Computed values

LiYAlSi2 (Imm2, No. 44) by GGA-PBE → lattice constant a 4.029 Å, lattice constant b 5.555 Å, lattice constant c 8.560 Å, density 3.103 g/cm³, mean distance to the nearest neighbour 2.648 Å, shortest distance between two atoms 2.392 Å
Zr10AlGaSn6 (P-31m, No. 162), Hf-on-Zr substitution (site 2 of 3), 10% Hf by r²SCAN → lattice constant a 8.691 Å, lattice constant c 5.888 Å, mean distance from the doped site to its 8 nearest neighbours 3.028 Å, change in volume per atom -0.409 %
CdInAlO4 (R3m, No. 160), Ga-on-Cd substitution, 1 in 4 by GGA-PBE → lattice constant a 3.358 Å, lattice constant c 26.90 Å, mean distance from the doped site to its 4 nearest neighbours 1.899 Å, change in volume per atom -1.546 %
NbSiC2 (R3m) by GGA-PBEsol → lattice constant a 3.185 Å, lattice constant c 16.59 Å, density 4.955 g/cm³, mean distance to the nearest neighbour 1.954 Å, shortest distance between two atoms 1.914 Å
Bi2Te2S (R3m, No. 160) by PBE+D3(BJ) → lattice constant a 4.265 Å, lattice constant c 29.07 Å, density 7.669 g/cm³, mean distance to the nearest neighbour 2.971 Å, mean spacing of the layers 9.692 Å [experimental value: Bi2Te2S (tetradymite, R-3m): density 7.581 g/cm³ (natural mineral)]
SnGe5Si2 (P3m1, No. 156), Tl-on-Sn substitution, 1 in 4 by GGA-PBE → lattice constant a 4.069 Å, lattice constant c 13.57 Å, mean distance from the doped site to its 4 nearest neighbours 2.643 Å, change in volume per atom 0.000 %
VAs (P63/mmc, No. 194) by GGA-PBEsol → lattice constant a 3.225 Å, lattice constant c 6.540 Å, density 7.094 g/cm³, mean distance to the nearest neighbour 2.478 Å, mean distance from As to its 6 nearest neighbours 2.478 Å [experimental value: VAs (Pnma): density 6.28 g/cm³]
beta-H2CdO2, Ga-on-Cd substitution, 1 in 9 by PBE+D3(BJ) → lattice constant a 3.528 Å, lattice constant c 4.633 Å, mean distance from the doped site to its 6 nearest neighbours 2.036 Å, change in volume per atom -0.305 %
MgZn3S2Te2 (P3m1) by GGA-PBE → lattice constant a 4.171 Å, lattice constant c 13.53 Å, density 4.396 g/cm³, mean distance to the nearest neighbour 2.497 Å, shortest distance between two atoms 2.355 Å
Cs2O (R-3m) by GGA-PBE → lattice constant a 4.250 Å, lattice constant c 22.79 Å [experimental value: a = 4.256, c = 18.99 Å (X-ray powder diffraction)]
Hf2S3Se (P3m1, No. 156), Sb-on-S substitution (site 1 of 3), 1 in 12 by PBE+D3(BJ) → lattice constant a 3.635 Å, lattice constant c 11.84 Å, mean distance from the doped site to its 3 nearest neighbours 2.923 Å, change in volume per atom 1.043 %
HgZn3S4 (P3m1, No. 156) by GGA-PBEsol → lattice constant a 3.861 Å, lattice constant c 25.61 Å
MgAg (R-3m, No. 166) by GGA-PBE → lattice constant a 4.710 Å, lattice constant c 5.781 Å, density 5.928 g/cm³, mean distance to the nearest neighbour 2.885 Å, mean distance from Mg to its 8 nearest neighbours 2.886 Å [experimental value: MgAg (beta', Pm-3m): density 6.089 g/cm³ (single crystal, 150 K)]
Zr4NbN5 (C2/m, No. 12) by r²SCAN → lattice constant a 10.68 Å, lattice constant b 3.223 Å, lattice constant c 7.883 Å, β of the conventional cell 119.5 °
gamma-Ge3N4 (Fd-3m, No. 227), C-on-N substitution, 1 in 16 by GGA-PBEsol → lattice constant a 8.258 Å, mean distance from the doped site to its 4 nearest neighbours 1.988 Å, change in volume per atom 0.973 %
PbB2SiO6 (R-3, No. 148), Li-on-Pb substitution, 1 in 4 by GGA-PBE → lattice constant a 4.717 Å, lattice constant c 16.22 Å, mean distance from the doped site to its 6 nearest neighbours 2.467 Å, change in volume per atom -2.795 %
Ba3TaTi2O9 (P2/m, No. 10), Bi-on-Ti substitution, 1 in 4 by GGA-PBEsol → lattice constant a 5.825 Å, lattice constant b 4.070 Å, lattice constant c 9.239 Å, mean distance from the doped site to its 6 nearest neighbours 2.267 Å, change in volume per atom 7.136 %
BiAsSeTe2 (R3m, No. 160) by PBE+D3(BJ) → lattice constant a 4.119 Å, lattice constant c 28.82 Å
VW2Si6 (Fmmm, No. 69) by GGA-PBE → lattice constant a 4.539 Å, lattice constant b 7.861 Å, lattice constant c 13.60 Å, density 8.037 g/cm³, mean distance to the nearest neighbour 2.596 Å, shortest distance between two atoms 2.586 Å
V2Al5 (P4/mbm, No. 127) by GGA-PBEsol → lattice constant a 8.952 Å, lattice constant c 2.693 Å, density 3.644 g/cm³, mean distance to the nearest neighbour 2.662 Å, shortest distance between two atoms 2.641 Å
Ti2AlN MAX phase, O-on-N substitution, 1 in 8 by GGA-PBEsol → lattice constant a 2.959 Å, lattice constant c 13.55 Å, mean distance from the doped site to its 6 nearest neighbours 2.087 Å, change in volume per atom -0.158 %
monoclinic InSe by PBE+D3(BJ) → lattice constant a 11.87 Å, lattice constant b 4.136 Å, lattice constant c 4.496 Å, density 6.235 g/cm³, mean distance to the nearest neighbour 2.686 Å, β of the conventional cell 110.8 ° [experimental value: InSe (phase not stated): density 5.55 g/cm³]
Ge2Si3 (C2/m, No. 12) by GGA-PBEsol → lattice constant a 6.758 Å, lattice constant b 3.904 Å, lattice constant c 16.06 Å
GaAlNAs (P3m1, No. 156), C-on-N substitution (1-fold site), 12.5% C by r²SCAN → lattice constant a 3.568 Å, lattice constant c 11.99 Å, mean distance from the doped site to its nearest neighbour 1.944 Å, change in volume per atom -0.665 %